PBEsol predicts that a (101̄0)-oriented Cl1 H1 Li2 surface [#166] (thickness t = 3.8 Å) has a CBM depth below vacuum of 2.19 eV.
PET-MAD-S 1.6 (machine-learned potential) gives a (112̄0)-oriented Al1 Cu1 surface [#166] (thickness t = 4.1 Å) a specific surface energy of 1.54 J/m2.
PBE gives Ge3 S5 Se1 [#5] an E_f of -0.32 eV/atom.
LDA gives a (100)-oriented Al1 O4 Ta1 surface [#12] (thickness t = 5.8 Å) an E_vac − E_VBM of 7.88 eV.
Experimentally, CrSBr (Pmmn) has an optical gap of 1.33 eV (film, 2 layers, 4 K, micro-photoluminescence). HSE06 predicts that a sheet of CrSBr [Pmmn] (1 layer) has a calculated band-gap energy of 1.94 eV.
LDA gives Vac_B⁰ (site 3 of 3) in B2 Mo1 [#194] (48-atom supercell, B-rich conditions) (remark: doubtful: it includes the strain energy of another functional's geometry) an E_f of 1.03 eV.
PET-MAD-S 1.6 (machine-learned potential) gives ordered TiSi₀.₅Ge₀.₅ [#11] a lowest zone-center optical phonon frequency (negative if imaginary) of 85.93 cm-1.
When CdSe (P63mc) is measured, the formation enthalpy is -145.62 kJ/mol. PBE predicts that zincblende CdSe [#216] has an E_f of -0.63 eV/atom.
BLYP gives C1 N2 Ti3 [#164] (remark: doubtful: it includes the strain energy of another functional's geometry) an E_f of -1.66 eV/atom.
PET-MAD-S 1.6 (machine-learned potential) predicts that chalcopyrite CuGaS2 [I-42d] has an E_f of -0.74 eV/atom.
PBE0@PBE gives a (010)-oriented Rb2 S1 surface [#62] (thickness t = 5.0 Å) a calculated band-gap energy of 2.65 eV.
PET-OMAD-S (machine-learned potential) gives C2 Hg1 Pb1 Ti4 [#187] a bulk modulus of 128 GPa.